Simulation summary

At the GGA-PBEsol level, Hf4GeSiN8 (space group C2/m) (remark: doubtful: the cell and its end members may not have kept one structure) shows an energy of mixing ΔE_mix (reference states: Ge5SiN8 and Hf5SiN8, both in space group R-3m) of 80.28 meV/atom.

At the GGA-PBE level, the HfZrVN3 (11-20) surface (space group P3m1) (4.7 Å film) (remark: doubtful) shows a DOS near E_F (about ±0.2 eV) of 0.611 states/eV per atom.

At the vdW-DF-cx level, neutral hydrogen at an interstitial site in Sn2Si4C5Ge (space group P3m1) (36-atom cell, from the pure elements) (remark: doubtful: it includes the strain energy of another functional's geometry) shows an energy of formation of 0.39 eV.

At the GGA-PBEsol level, a neutral Na-on-Cd antisite in NaScHgCd (space group P4mm) (32-atom cell) shows a mean outward displacement of first-shell atoms from the defect site of 0.054 angstrom and a largest host-atom relaxation distance of 0.149 angstrom.

At the optB88-vdW level, Ni8Al4BiSb3 (space group Cm) shows a DOS near E_F (about ±0.4 eV) of 0.430 states/eV per atom and an energy of mixing ΔE_mix (reference states: Ni2AlBi and Ni2AlSb, both in space group Pmn21) of 10.87 meV/atom.

At the GGA-PBEsol level, a (11-20) surface slab of NiAs (about 7 Å thick, with Fe for the outermost Ni) shows a net spin moment of 0.33 Bohr magnetons per atom.

At the GGA-PBEsol level, the rock salt LuSe (110) surface (space group Fm-3m) (3.9 Å film) shows a DOS near E_F (about ±0.2 eV) of 0.982 states/eV per atom.

At the PET-OMat-S+D3(BJ) (machine-learned potential) level, Sr2Al3InS8 (space group Pm) shows a G_VRH of 24.24 GPa, a Hill-averaged Young's modulus of 60.40 GPa, a Γ-point frequency of the computational cell's topmost phonon branch of 497.6 cm^-1, an energy of mixing ΔE_mix (reference states: SrIn2S4 and SrAl2S4, both in space group Cccm) of 10.66 meV/atom, a VRH Poisson's ratio of 0.246 and a longitudinal sound speed in the polycrystalline material of 4.767 km s⁻¹.

At the GGA-PBE level, tetragonal BaTiO3 shows an average volume per atom of 13.3 A^3/atom. Experiment gives it a volume of 12.86 Å³/atom (diffraction).

According to DFT-LDA, a sheet of Ga2SeS (space group C2/m) (2 layers) has a computed minimum direct band gap of 1.634 eV.

At the GGA-PBEsol level, a sheet of Ga8Se5S3 (remark: doubtful) shows an electron affinity of 3.83 eV.

According to GGA-PBE, ordered In0.25Ga0.75Sb (space group P-43m) (remark: doubtful) has a v_t (polycrystal) of 1.807 km s⁻¹ and a Debye temperature (elastic) of 190.5 K.

According to GGA-PBEsol, a neutral tellurium monovacancy (next to 3 Bi, 1 In and 2 Sb) in a sheet of Bi2InSbTe6 (20-atom cell, from the pure elements) has an energy of formation of 1.59 eV.

According to DFT-LDA, a neutral N vacancy (site 1 of 4) in In3AlN4 (space group P3m1) (32-atom cell) has a computed largest energy gap near the Fermi level of 0.918 eV and a computed E_gap (HOMO-LUMO) of 0.000 eV.

According to PBE+D2, a two-dimensional (2D) nanosheet of CdCl2-type NiCl2 (1 layer) has an ionisation energy of 6.47 eV.

At the GGA-PBEsol level, the Ge2SiC (11-20) surface (space group P3m1) (3.6 Å film) shows a computed bandgap of 0.00 eV.

According to PET-OMat-S (machine-learned potential), ordered CsI0.75Br0.25 (space group Pm-3m) has an average volume per atom of 58.5 A^3/atom.

According to DFT-LDA, Ge2SbGaTe5 (space group P3m1) has a DOS near E_F (about ±0.4 eV) of 0.339 states/eV per atom.

At the LDA (VWN) level, a (001) surface slab of NiFe (about 9 Å thick ({10-10} on the underlying hexagonal axes), with Ru for the outermost Fe) shows a DOS near E_F (about ±0.2 eV) of 1.425 states/eV per atom, a spin polarisation of the electronic states near the Fermi level of -24.97 % and a largest local magnetic moment (spin contribution) of 2.559 Bohr magnetons.

At the DFT-LDA level, Al4SiO8 (space group C2/m) (remark: doubtful: it includes the strain energy of another functional's geometry) shows an E_f of -3.33 eV atom⁻¹.

According to GGA-PBE, the In2GaAs3 (100) surface (space group Imm2) (8.5 Å film) has an average nearest-neighbor distance of 2.545 angstrom, an extent of the slab's atomic coordinates along the surface normal of 6.989 angstrom and a separation of the closest pair of atoms of 2.464 angstrom.

According to GGA-PBEsol, a (001) film of MgTe (about 12 Å thick) has an ionisation energy of 5.09 eV.

At the GGA-PBE level, the HfTi2N3 (010) surface (space group Immm) (4.4 Å film) shows a work function of 2.66 eV.

According to r²SCAN, the LiC (100) surface (space group Immm) (10.9 Å film) (remark: doubtful) has an extent of the slab's atomic coordinates along the surface normal of 8.913 angstrom.

According to GGA-PBEsol, Mn2PtNi9 (space group Cmmm) has a DOS near E_F (about ±0.4 eV) of 1.273 states/eV per atom, a spin polarisation of the electronic states near the Fermi level of -16.46 % and a largest local magnetic moment (spin contribution) of 3.148 Bohr magnetons.

According to GGA-PBE, a substitutional zinc impurity at the aluminum site in TiNbRu4Al2 (space group R-3m) (25% Zn) (remark: doubtful) has a DOS near E_F (about ±0.4 eV) of 0.577 states/eV per atom.

At the RPBE level, the (001) surface of MnSe (space group Fm-3m) (13.1 Å film) (remark: not the ground state) shows a DOS near E_F (about ±0.2 eV) of 0.607 states/eV per atom, a spin polarisation of the electronic states near the Fermi level of -5.29 % and a largest local magnetic moment (spin contribution) of 4.137 Bohr magnetons.

At the GGA-PBE level, VTaC2 (space group R-3m) shows an average volume per atom of 10.2 A^3/atom.

According to GGA-PBEsol, ordered V3Ge0.5Si0.5 (space group Pm-3) (remark: doubtful) has a DOS near E_F (about ±0.4 eV) of 1.119 states/eV per atom.

At the WC level, cubic spinel ZnIn2O4 shows a computed bandgap of 1.07 eV.

According to PBE+D3(BJ), Re3MoTe8 (space group Pm) has an average distance between Re and its 8 nearest neighbours of 2.765 angstrom.

According to GGA-PBEsol, the ordered Ge0.5Si0.5O2 (110) surface (space group C2221) (5.0 Å film) has an average nearest-neighbor distance of 1.662 angstrom, an extent of the slab's atomic coordinates along the surface normal of 2.353 angstrom and a separation of the closest pair of atoms of 1.628 angstrom.